DFT results

HSE12s gives the (100) face of BaPdGeSi2 [I4mm] (4.4 Å thin film) a work function of 3.5 eV. HSE12s gives a Ni$_2$PdSn$_4$(110) slab [C2/m] (11.6 Å thick film) (remark: doubtful: it includes the strain energy of another functional's geometry) a surface energy of 1.1 J/m². DFT-LDA predicts that Ti2In [I4/mmm] has a density of states within about 0.4 eV of the Fermi level of 1.020 states/eV per atom. DFT-LDA predicts that substitutional Sc on the Sn site in stannite-type copper zinc tin sulphide (1-in-5 replacement) (remark: doubtful: it includes the strain energy of another functional's geometry) has a substitution energy of -2.8 eV. Experimentally, NiTa2O6 (P42/mnm) has an ordered moment of 1.93 μB (tri-rutile, for Ni, 2 K, neutron powder diffraction). r2SCAN meta-GGA gives trirutile-type nickel tantalate a largest spin moment on one atom of 1.676 μB. HSE06 hybrid DFT predicts that CsRbMgCrH6 [P3m1] has an elastic Debye temperature of 256.7 K. When undoped GeNa2Se3 (P21/c) is measured, the band gap is 2.6 eV (absorption edge in optical transmission). DFT-LDA predicts that substitutional P on the Se site (site 2 of 3) in GeNa$_2$Se$_3$ [P2$_1$/c] (1-in-12 replacement) (remark: doubtful) has a computed widest gap near the Fermi level of 0.924 eV. r2SCAN+SOC gives a neutral N interstitial in Ti6VSb2 [P-62m] (27-atom cell, from the pure elements) (remark: doubtful: it includes the strain energy of another functional's geometry) a defect formation energy of -2.9 eV.